Computed values

Task: estimate the PET-OMAD-S (machine-learned potential) result for InAlP2 [R-3m].
Answer: ΔHf -0.18 eV per atom

Q: What does PET-OMAD-S (machine-learned potential) give for K3BrI2 [P4/mmm]?
A: The ΔHf is -1.62 eV per atom.

Q: What does PBE give for hcp Zn [P63/mmc] (at 15 GPa)?
A: The electronic density of states near the Fermi level (within about 0.2 eV) is 0.204 states/eV per atom and the ⟨vF⟩ is 11.89 10⁵ m/s.

Q: What does PBEsol give for SnCdCs2Br5Cl [Amm2, No. 38] (constrained to the Cs2PbSnBr5Cl lattice)?
A: The average electron effective mass is 0.30 m₀.

Task: estimate the PBE result for Cu2OS [R-3m].
Answer: volume per atom 11.9 Å³ per atom

Task: estimate the LDA result for MoWNbS6 [Cm, No. 8] ((010) biaxial strain, ε = +1.5%).
Answer: electronic density of states near the Fermi level (within about 0.2 eV) 0.317 states/eV per atom

Task: estimate the HSE06@PBE result for Al8C4S3O [R3m, No. 160] ((0001) biaxial strain, ε = +0.5%).
Answer: calculated smallest valence-to-conduction band gap at the same k-point 1.283 eV

Q: What does SevenNet-l3i5 (machine-learned potential) give for cubic spinel cadmium orthostannate?
A: The volume per atom is 14.5 Å³ per atom.
Experimentally, Cd2SnO4 (Pbam) has a volume of 12.51 Å³/atom (diffraction).

Q: What does LDA give for Sc2GeSb2Se7 [P-3m1, No. 164] (under biaxial strain of +1.5% in the (0001) plane, other dimensions fixed)?
A: The average electron effective mass is 0.24 m₀.

Q: What does r²SCAN+rVV10 give for Hf3V3C4 [P3m1] (remark: doubtful: it includes the strain energy of another functional's geometry)?
A: The ΔHf is -0.61 eV per atom.

Q: What does PBE give for Ga2In3As2Sb3 [R3m, No. 160] (constrained to the In3Al2As2Sb3 lattice)?
A: The mean NN distance is 2.683 angstrom and the mean distance between the gallium site and the 4 closest atoms is 2.637 angstrom.

Q: What does HSE06@PBE give for InAlSb2 [R3m] (-1% uniaxial strain along [0001])?
A: The calculated energy band gap is 0.84 eV.

Task: estimate the r2SCAN result for YInN2 [P4/mmm] (+1% biaxial strain in the (001) plane).
Answer: volume per atom 14.0 Å³ per atom

Q: What does optB88-vdW give for ScInPI [P4mm, No. 99] (at p = 1.5 GPa)?
A: The electronic density of states near the Fermi level (within about 0.2 eV) is 0.096 states/eV per atom.

Task: estimate the PBE result for C15 CaPd2 [Fd-3m].
Answer: electronic density of states near the Fermi level (within about 0.2 eV) 0.570 states/eV per atom

Task: estimate the PBE result for Zr2Hf3N5 [R-3m, No. 166] (-3% axial strain in the [010] direction).
Answer: electronic density of states near the Fermi level (within about 0.2 eV) 0.306 states/eV per atom, strain energy per atom 12.75 meV atom⁻¹ and axial stress under uniaxial loading (tensile positive) -11.32 GPa

Task: estimate the r2SCAN result for B19 IrW [Pmma, No. 51] (+3.38% [001]/[010] shear strain).
Answer: electronic density of states near the Fermi level (within about 0.2 eV) 0.593 states/eV per atom, ⟨vF⟩ 5.902 10⁵ m/s, strain energy per atom 8.669 meV atom⁻¹ and τ_shear 5.467 GPa

Task: estimate the PBE result for B2 CoAl [Pm-3m] (+0.5% biaxial strain in the (110) plane).
Answer: density 6.106 g cm⁻³, mean NN distance 2.470 angstrom, minimum first-shell coordination distance d_min of Al 2.470 angstrom, longest Al bond length in the first coordination shell 2.482 angstrom and strain perpendicular to the (110) plane -0.272 %
As measured, unstrained CoAl (B2, Pm-3m) has a density of 6.14 g/cm³ (from lattice parameters).

Q: What does r²SCAN+rVV10 give for VWSi2 [Pmm2, No. 25] (under biaxial strain of +3.6% in the (010) plane, other dimensions fixed)?
A: The electronic density of states near the Fermi level (within about 0.2 eV) is 0.543 states/eV per atom, the ⟨vF⟩ is 3.771 10⁵ m/s, the strain energy per atom is 38.99 meV atom⁻¹ and the half-trace of the in-plane stress tensor (compression negative) is 11.62 GPa.

Task: estimate the MACE-MPA-0 (machine-learned potential) result for Sn2CoFe [P6/mmm, No. 191] ((0001) biaxial strain, ε = +2.4%).
Answer: strain energy per atom 16.19 meV atom⁻¹ and half-trace of the in-plane stress tensor (compression negative) 5.835 GPa

Q: What does PBEsol give for dimanganese boride [I4/mcm, No. 140]?
A: The density is 7.856 g cm⁻³, the mean NN distance is 2.106 angstrom, the unit-cell edge length a is 5.012 angstrom, the c lattice constant is 4.062 angstrom and the mean distance between the manganese site and the 15 closest atoms is 2.442 angstrom.
In experiments on Mn2B (I4/mcm), the density is 7.2 g/cm³ (CuAl2 type, directly measured, not X-ray, direct density measurement) and a = 5.148, c = 4.208 Å (CuAl2 type, X-ray diffraction).

Q: What does r2SCAN give for Mg2GeSnO6 [Cc, No. 9] ((100) biaxial strain, ε = +1.5%)?
A: The unit-cell edge length a is 10.85 angstrom, the cell length b is 9.242 angstrom, the c lattice constant is 5.633 angstrom, the density is 4.306 g cm⁻³, the mean NN distance is 1.872 angstrom and the minimum first-shell coordination distance d_min of Ge is 1.743 angstrom.

Q: What does SCAN give for AlGa3In4N8 [Pm, No. 6]?
A: The calculated energy band gap is 0.80 eV.

Task: estimate the PBE result for an atomically thin sheet of GeBi2Se2Te2 (uniaxial strain of +1% in the sheet plane, transverse to the shortest primitive vector).
Answer: strain energy per atom 0.459 meV atom⁻¹ and σ2D (uniaxial, tensile positive) 0.742 N/m

Q: What does HSE06@PBE give for AlNbO4 [Cmmm] (+2% biaxial strain in the (001) plane)?
A: The calculated energy band gap is 3.32 eV.

Task: estimate the r²SCAN+rVV10 result for Co2CaO4 [Pmmn, No. 59].
Answer: ΔHf -2.00 eV per atom

Q: What does PET-OMAD-S (machine-learned potential) give for ZrSi2O6 [C222] (-4.5% biaxial strain in the (100) plane)?
A: The volume per atom is 16.3 Å³ per atom.

Q: What does LDA give for La2Mn3AuSi4 [P-4m2] (+1% biaxial strain in the (001) plane)?
A: The volume per atom is 16.8 Å³ per atom.

Q: What does PBEsol give for CdFeNa2As2 [P-4m2, No. 115] (AFM, alternating (110) planes)?
A: The volume per atom is 20.6 Å³ per atom.

Task: estimate the TPSS result for Hf2CN [P2/m, No. 10] (remark: doubtful: it includes the strain energy of another functional's geometry).
Answer: energy per atom referenced to the Pm atomic arrangement -6.317 meV atom⁻¹

Task: estimate the PBE+D3(BJ) result for W3ReS5Se3 [P3m1].
Answer: volume per atom 18.3 Å³ per atom

Q: What does PBE give for rock-salt MgS [Fm-3m] (+2% biaxial strain in the (001) plane)?
A: The calculated energy band gap is 2.61 eV.